| compound | space group | system | theory | remark | result | lab value |
|---|---|---|---|---|---|---|
| C4H12Si | Pnma | at a pressure of 2 GPa | HSE06+D3 | - | lattice parameter along the a axis 12.23 angstrom; cell parameter along the b axis 7.457 angstrom; lattice parameter c 5.904 angstrom; density 1.088 g cm⁻³; mean distance to the closest neighbouring atom 1.135 angstrom; min. C–1NN distance 1.088 angstrom | C4H12Si (Pnma): a = 13.131, b = 8.198, c = 6.329 Å (single crystal, 100 K, single-crystal X-ray diffraction, on the paper's own axes) |
| ordered In0.1Ga0.1Al0.8As0.4P0.6 | Pm | - | B1WC | - | computed bandgap 2.16 eV | - |
| Ba4SbAsBr2 | I-4m2 | - | HSE06 | - | computed min. direct gap 1.278 eV | - |
| intermetallic Ru2Co2Cu | I4mm | - | r2SCAN | - | electronic density of states near the Fermi level (within about 0.2 eV) 0.970 states/eV per atom; spin polarization near the Fermi level -17.30 %; maximum local spin moment 1.937 μB | - |
| silver aluminum sulfide AgAlS2 | Amm2 | - | PBEsol | - | atomic volume 20.9 Å^3/atom | AgAlS2 (P3m1): volume 18.14 Å³/atom (diffraction) |
| gold zinc arsenide AuZnAs | P-43m | - | PBEsol | doubtful | electronic density of states near the Fermi level (within about 0.4 eV) 0.445 states/eV per atom; ΔE vs. F-43m order 43.37 meV per atom | - |
| hafnium tantalum tin selenide HfTa2SnSe8 | P2/m | - | rev-vdW-DF2 | - | E_form -0.81 eV/atom | - |
| intermetallic ZrCu4Cd | F-43m | - | RPA@r2SCAN | - | E_form -0.17 eV/atom | - |
| intermetallic Mo4Ru6CoNi | Cm | ε_[001] = +1.5%, uniaxial | HISS | - | electronic density of states near the Fermi level (within about 0.4 eV) 0.687 states/eV per atom | - |
| intermetallic ScHf2Fe9 | R-3m | - | OFR2 | - | net magnetization 1.42 μ_B/atom | - |
| intermetallic Pd4ZnAg2 | Immm | using the Pd4Ag2Hg cell parameters | HSE06 | - | computed bandgap 0.00 eV | - |
| copper silver molybdenum telluride CuAg3Mo2Te8 | F222 | -1% equibiaxial strain in (010) | rev-vdW-DF2 | - | strain energy 1.251 meV per atom; mean in-plane stress (negative in compression) -0.633 GPa | - |